DFT results

Calculations on a neutral Al vacancy (V_Al) (site 1 of 6) in Al6N5P [Cm] (36-atom simulation cell) with r²SCAN yield a mean outward displacement of first-shell atoms from the defect site of 0.036 Å and a largest atomic shift in the host crystal of 2.456 Å.
In the lab, Al2La2I (P63/mmc) shows a volume of 29.14 Å³/atom (diffraction). Calculations on Al2La2I [P63/mmc] with PBEsol yield a mean atomic volume of 28.4 Å³ per atom.
In the lab, GeSe (orthorhombic (GeS-type, Pnma)) shows an ionisation energy of 5.47 eV (photoemission). Calculations on a two-dimensional crystal of alpha-germanium monoselenide (3-layer-thick film) with rev-vdW-DF2 yield an ionisation energy of 4.72 eV.
Calculations on a (100) slab of Al3As2Sb [Imm2] (4.1 Å thick layer) with HSE06 yield a calculated band-gap energy of 2.49 eV.